Calculated properties

Formula & Space group & System & Functional & Remark & Result & observed \\
\hline
W$_4$Se$_5$Te$_3$ & P3m1, #156 & I$_{Te}$ defect (site 2 of 3), 1 in 9 & PBE+D3(BJ) & - & ΔE$_{sub}$ 1.0 eV & - \\
CsCl-type caesium bromide(110) surface & Pm-3m, #221 & 12.0 Å film & DFT-PBEsol & - & ionisation energy 5.2 eV & CsBr (Pm-3m): ionisation energy = 7.29 eV (photoelectric threshold) \\
PtCo & - & (001)-oriented film, about 9 Å thick ({10-10} on the underlying hexagonal axes), with Fe for the outermost Pt & PW91 & - & magnetization M 1.7 Bohr magnetons per atom & - \\
Au$_2$MgSiO$_4$ & P-3m1, #164 & - & DFT-PBE & - & unit-cell parameter a 2.867 Å; c 15.73 Å & - \\
TaHfC$_2$(10-10) surface & R-3m, #166 & 3.7 Å film & DFT-PBE & - & surface formation energy 2.9 J/m² & - \\
Al$_4$Se$_3$S & P3m1, #156 & - & PBE0 & - & calculated largest E$_g$ near the Fermi energy 2.634 eV; calculated gap between the highest occupied and lowest unoccupied levels 2.634 eV & - \\
zinc-blende tin monocarbide & - & - & DFT-PBEsol & - & formation energy from the elements 0.7 eV atom⁻¹ & - \\
GaInS$_2$ & R3m, #160 & - & PBE+D3(BJ) & - & CBM effective mass 0.16 mₑ & - \\
nickel (Ni) & R-3m, #166 & under +1.6% of biaxial strain in the (111) plane & DFT-PBE & - & D(E) averaged from about 0.4 eV below to about 0.4 eV above E$_F$ 1.548 states/eV per atom; spin polarization near the Fermi level -72.27 %; largest local magnetic moment (spin contribution) 0.711 μ_B & unstrained Ni (Fm-3m): ordered moment = 0.6 μB (for Ni, reduced to saturation at 0 K) \\
ZrTiGe2Si2 & C2 & (100) surface, 10.9 Å film & DFT-r2SCAN & - & surface formation energy 1.5 J/m² & - \\
Sn$_2$ZrHfSe$_8$ & C2/m, #12 & - & DFT-PBEsol & doubtful: it includes the strain energy of another functional's geometry & formation energy referenced to the Imma phases of ZrSnSe$_4$ and HfSnSe$_4$ 0.087 meV atom⁻¹ & - \\
SrCaCd4P4 & C2/m & neutral Cd vacancy (site 1 of 2), 30-atom cell & r2SCAN+D3(BJ)-ATM & - & calculated largest E$_g$ near the Fermi energy 1.351 eV; calculated gap between the highest occupied and lowest unoccupied levels 0.000 eV & - \\
CuCo(100) surface & C2/m, #12 & 14.4 Å film & DFT-PBE & - & calculated energy band gap 0.0 eV & - \\
TiAlO3 & R3c & neutral Ti vacancy, 40-atom cell, from the pure elements & DFT-PBEsol & - & formation energy E$_f$ 0.6 eV & - \\
AlIn$_6$BN$_2$P$_6$ & Imm2, #44 & - & PET-OMAD-S (machine-learned potential) & - & arithmetic mean of the Voigt and Reuss shear moduli 39.00 GPa; Hill-averaged Young's modulus 101.4 GPa; Γ-point frequency of the computational cell's topmost phonon branch 622.7 cm^-1; formation energy referenced to the Amm2 phases of In$_3$AlNP$_3$ and In$_3$BNP$_3$ 0.713 meV atom⁻¹; ν$_{VRH}$ 0.300; Vickers hardness (empirical model) 5.890 GPa & - \\
WMoGe2Si2 & P4mm & (110) surface, 4.6 Å film & DFT-r2SCAN & - & E$_{vac}$ − E$_F$ 4.6 eV & - \\